- Cu2HgSnS4 (Pmn21), (110) surface, 10.1 Å film: sX-LDA electron affinity 4.54 eV
- Ag4SnSb (P4/mmm): vdW-DF-cx (remark: doubtful: it includes the strain energy of another functional's geometry) energy of formation 0.05 eV/atom
- L12 TaCo$_3$, Be at the Co position (Be$_{Co}$), 8.33% Be: r2SCAN+SOC density of states within about 0.4 eV of the Fermi level 0.775 states/eV per atom
- SrPdSb (I4$_1$md): DFT-r2SCAN density of states within about 0.2 eV of the Fermi level 0.398 states/eV per atom
- In4NP3 (P3m1), (11-20) surface, 8.0 Å film: DFT-r2SCAN surface energy 0.49 J/m2
- MgPdAu6 (I4/mmm), (100) surface, 6.0 Å film: PET-OMAD-S (machine-learned potential) surface energy 1.34 J/m2
- Ca2SF2, (11-20) film, about 10 Å thick (on the ordered crystal's own axes), with Zn for the outermost Ca: DFT-HSE06 calculated smallest direct gap 3.844 eV
- MgYAu$_2$ (P4/mmm): MS0 volume 20.0 Å³/atom
- SrLaAg$_2$Ge$_2$(11-20) slab (P-3m1), 4.5 Å film: r2SCAN+SOC work function 3.19 eV
- Pd$_2$AuZn$_6$ (P-62m), neutral Pd vacancy (V$_{Pd}$), 27-atom cell, from the pure elements: PET-MAD-S 1.6 (machine-learned potential) defect formation energy 1.64 eV
- CrRhPt$_{14}$ (P4/mmm): PBEsol+DMFT largest lasting moment of a d shell in the paramagnet 3.329 μB, largest instantaneous moment of a d shell 3.609 μB
- SnWO5 (C2), Al substituting for Sn, 1 in 4: DD-PBE0 calculated gap between filled and empty levels 1.939 eV, net spin moment of the cell 1 μB, largest spin moment on one atom 0.730 μB
- Hf4S2Se5Te (Pm): HISS (remark: doubtful) calculated widest gap near the Fermi level 0.719 eV, calculated gap between filled and empty levels 0.719 eV
- Ni4Au2Sn7 (C2/m), (100) surface, 19.7 Å film: WC (remark: doubtful: it includes the strain energy of another functional's geometry) surface energy 1.08 J/m2
- Hf$_3$Zr$_7$Ga$_3$Sb$_3$ (P-62m), neutral Ga antisite on the Hf site (Ga$_{Hf}$), 32-atom cell, from the pure elements: DFT-r2SCAN defect formation energy 1.61 eV
- Sr$_2$SiS$_4$ (Ama2), neutral Si vacancy (V$_{Si}$), 28-atom cell: DSH calculated widest gap near the Fermi level 3.504 eV, calculated gap between filled and empty levels 3.504 eV; vs experiment: Sr2SiS4 (P21/m): optical gap 4.35 eV (roughly, the onset of absorption, at an unstated temperature, by diffuse reflectance, on a powder)
- Cs$_4$RuO$_4$(100) slab (I4/m), 12.8 Å film: DFT-HSE06 (remark: not the ground state) net moment 0.22 μB/atom
- Cu$_4$GaTe$_5$ (R3m): r2SCAN+SOC density of states within about 0.2 eV of the Fermi level 0.535 states/eV per atom
- Cs$_2$Ba$_3$Cu$_2$Sb$_2$S$_{10}$ (P-1), Br at the S position (Br$_{S}$) (site 1 of 5), 1 in 20: r2SCAN+D3(BJ) net spin moment of the cell 1 μB, largest spin moment on one atom 0.226 μB
- Y3RhGa3Si2 (P31m): DFT-HSE06 density of states within about 0.4 eV of the Fermi level 0.214 states/eV per atom
- Y2Ni2Ga (Immm), (100) surface, 4.1 Å film: DFT-r2SCAN density of states within about 0.2 eV of the Fermi level 1.006 states/eV per atom
- Ca$_2$AlF$_8$(100) slab (C2/m), 13.1 Å film: DFT-r2SCAN mean distance to the nearest neighbour 1.959 Å, distance between the film's outermost nuclei 11.12 Å, shortest distance between two atoms 1.774 Å
- Co$_2$NiAl$_3$ (P3m1): DFT-r2SCAN (remark: doubtful) energy of formation -0.17 eV/atom
- Co$_3$Cu$_2$(10-11) slab (R-3m), 6.4 Å film: optB88-vdW (remark: doubtful: it includes the strain energy of another functional's geometry) surface energy 2.47 J/m2